First-principles data

According to PBEsol, monoclinic CoMo$_{2}$S$_{4}$ (C2/m, No. 12) has a lattice constant a of 12.15 Å, a lattice constant b of 3.159 Å, a lattice constant c of 5.847 Å, a density of 6.175 g/cm³, a mean distance to the nearest neighbour of 2.300 Å and a β of the conventional cell of 114.7 °. As measured, CoMo2S4 (C2/m) has a = 13.091, b = 3.277, c = 5.897 Å (diffraction, on the paper's own axes).
At the PET-OMAD-S (machine-learned potential) level, a monoclinic GaInS$_{3}$(001) slab (C2/m, No. 12) (21.0 Å thick film) shows a surface energy of 0.72 J/m².
According to r²SCAN, a neutral V$_{Mo}$ center (site 1 of 4) in orthorhombic ordered W$_{0.375}$Mo$_{0.625}$ (Pmmm, No. 47) (calculated in a cell of 32 atoms) has a density of states within about 0.4 eV of the Fermi level of 0.551 states/eV per atom.
According to PBEsol, monoclinic Pt$_{3}$Pd$_{5}$GeSi$_{7}$ (Pm, No. 6) has a mean distance from Pt to its 10 nearest neighbours of 2.660 Å and a mean distance from Pd to its 10 nearest neighbours of 2.666 Å.
At the r²SCAN level, a neutral V$_{Sc}$ center in rhombohedral ordered Sc$_{0.5}$In$_{0.5}$N (R-3m, No. 166) (calculated in a cell of 32 atoms) (remark: doubtful: the moment doesn't fit the electron count, so bands are partly filled on this k-mesh) shows a net spin moment of the cell of 2.743 μB and a largest spin moment on one atom of 0.430 μB.
At the MACE-MPA-0 (machine-learned potential) level, a neutral V$_{Mg}$ center in trigonal AgYMg (P31m, No. 157) (vs. pure elements, 27 atoms/cell) shows a defect formation energy of 1.37 eV.
According to PET-MAD-S 1.6 (machine-learned potential), Sr3CaMg8 (P3m1) has a bulk modulus of 25 GPa.
According to PBE, a rhombohedral In$_{2}$CS(11-20) slab (R3m, No. 160) (11.5 Å thick film) has a surface energy of 0.72 J/m².